First-principles data

LaMg2PN4 [I-42m] / an estimate of Ce³⁺'s light (PBEsol ΔSCF and a learned potential's force constants, scaled to measurement) / predicted energy of the 5d–4f luminescence of Ce³⁺ 2.31 eV
PdTi8As4Te8(0001) surface [R-3m] / DFT (r2SCAN) / surface formation energy 0.18 J m-2
NaCa3SiS3 [P-42m] / hybrid DFT (HSE06) / theoretical minimum direct band gap 1.07 eV
CsTi9In2Bi5 [Amm2] / r2SCAN+rVV10 (remark: the magnetic order is undecided) / maximum local magnetic moment 1.01 μ_B / saturation magnetic polarisation Js 0.13 T / magnitude of the spin polarization at the Fermi level 1 %
CdZn2Ga4Ge3N10 [P21] / hybrid DFT (HSE06) / theoretical VBM–CBM gap 2.73 eV
BiMgTe [R-3m] / DFT (r2SCAN) / bulk modulus B 18 GPa
La3AsTe3 [Pnma] / r2SCAN+rVV10 / theoretical VBM–CBM gap 0.43 eV
Zn3As2Se6 [I-43m], (310) surface / r2SCAN+rVV10 / surface formation energy 0.62 J m-2
LaTa2W2O11Cl2 [I4/mmm] / r2SCAN+D4 / volume per atom 15.7 Å^3/atom
NiPa2O6 [P321] / r2SCAN+U / shear modulus μ 51 GPa / E 135 GPa
Hf26Fe [I23] / DFT (r2SCAN) / volume per atom 21.9 Å^3/atom
Co2B [I4/mcm], (312) surface / DFT (r2SCAN) / work function φ 4.76 eV